DFT results

r²SCAN+rVV10 predicts that the (001) facet of monoclinic Sr2SiO4 (remark: about 1.3 eV more on a face of like energy) has a semilocal electron affinity of -0.92 eV and a semilocal ionisation energy of 4.51 eV.
HSE06, as a correction to r²SCAN+rVV10 predicts that the (10-10) facet of ScAlCO (P63mc) has an ionisation energy by HSE06 of 4.39 eV and an electron affinity by HSE06 of 2.23 eV.
PBEsol gives the (0001) facet of CrTi2O6 (P-31m) a work function of 6.67 eV.
r2SCAN gives the (11-20) facet of BaSnF6 (R-3) an ionization potential of 9.69 eV.
r²SCAN+rVV10 predicts that VMoB2 (Amm2) has a density of 7.27 g/cm³, an energy above competing phases of -10 meV/atom, a cohesive energy of 6.61 eV/atom and a states at Fermi level of 0.44 per eV per atom.
r²SCAN+rVV10 gives ZrBi (Fm-3m) a shear modulus of 36 GPa and a Young's modulus of 95 GPa.
r2SCAN gives Cr7TiO12 (P1) a bulk modulus of 229 GPa.
HSE06 gives LiNiNbO4 (P4122) a calculated band gap of 4.74 eV.
r²SCAN, against HSE06's band edges predicts that the point defect Cr_Nb in LiNb3O8 (P21/c) has a defect's donor level, below the conduction-band bottom of 2.57 eV, a defect's acceptor level, above the valence-band top of 2.47 eV, a defect's deepest level, from the nearer band edge of 2.17 eV, a peak of the defect's emission of 1.22 eV and a defect's classical barrier to capture of 0.30 eV.
r2SCAN predicts that BaSn2Bi (Cm) has an energy of formation of -0.50 eV per atom.
r²SCAN+rVV10 gives CaCe3Se4 (C2/m) an energy of formation of -2.16 eV per atom.
r2SCAN predicts that the (011) facet of Sr7CaCr8O32 (P1) (ISPIN = 1) has a surface energy of 0.38 J/m².
r2SCAN predicts that SrPdTeO6 (P312) has a shear modulus of 48 GPa and a Young's modulus of 126 GPa.
r²SCAN+rVV10 gives the (101) facet of Sc2Ge (Pnma) a work function of 3.58 eV.
PBE0 gives Y3InO6 (R-3) a calculated band gap of 5.95 eV. When Y1.5In0.5O3 (alloy, Ia-3) is measured, the band gap is 4.7 eV (film, UV-vis transmission).
HSEsol gives Ca7Ag16CuTe16 (Cm) a volume of 26.4 Å³ per atom.
r2SCAN gives ordered Cd0.2Zn0.8Te (I-4) an electronic permittivity by r2SCAN of 7.80.
r²SCAN+rVV10 gives BiTeSe3 (P21/m) a net moment of 0.00 μB per atom.
r²SCAN+rVV10 gives the (111) facet of LaSc4Au5 (P4/mmm) a work function of 3.38 eV.
PBEsol gives the (102) surface of Hf4NiGa (P4/mcc) (no spin) a surface energy of 2.12 J/m².
r2SCAN predicts that Ga in dilute solid solution in C49 HfSi2 has a heat of solution of Ga on Si's site of -0.18 eV, a heat of solution of Ga on Si's site at saturation of -0.18 eV and a change of volume by one atom of Ga on Si's site of 1.7 Å³.
r²SCAN+U predicts that CaMoO3 (Pnma) has a bulk modulus of 178 GPa.
r²SCAN+rVV10 gives SrLa2O4 (Fd-3m) a shear modulus of 32 GPa and a Young's modulus of 85 GPa.
r²SCAN+U+rVV10 gives the (112) facet of Sr2MgTeO6 (I4/m) a surface energy of 1.63 J/m².
r²SCAN+rVV10 predicts that BaSn2P2 (R-3m) has a density of 4.55 g/cm³, an energy above competing phases of 89 meV/atom and a cohesive energy of 3.78 eV/atom.
the study of a defect (r²SCAN, against HSE06's band edges, with one trapped carrier's self-interaction removed) gives the point defect Lu_Ti in Sr2Ti3O8 (C2/m) a defect's formation energy in mid-gap, under the growth that favours it of 1.13 eV.
r2SCAN gives the (100) facet of BaSm2Te4 (Pnma) a surface energy of 0.39 J/m².
r²SCAN+U predicts that gamma-Fe2SiO4 has a shear modulus of 66 GPa and a Young's modulus of 178 GPa. When it is measured, the shear modulus is 73.6 GPa (ultrasonic interferometry). When Fe2SiO4 (Pnma) is measured, the Young's modulus is 141 GPa (296 K, from the bulk modulus and Poisson's ratio measured by Chung).
r2SCAN gives Y7RhPd40Sn8 (I4/mmm) an energy of formation of -0.64 eV per atom.
r²SCAN+rVV10, averaged at 300 K predicts that wurtzite GaP has a mean hole mass of 0.61 mₑ. In experiments on GaP (phase not stated), the hole mass is 0.6 m_e (4 K).
HSE06, as a correction to r²SCAN+U predicts that the (001) facet of NiTeO3 (Pnma) has an electron affinity by HSE06 of 2.38 eV and an ionisation energy by HSE06 of 6.19 eV.
r²SCANh predicts that Mg15ZnSn16O48 (R3) has a calculated band gap with spin-orbit coupling of 4.29 eV, a density of 5.75 g/cm³ and an energy above competing phases of 15 meV/atom.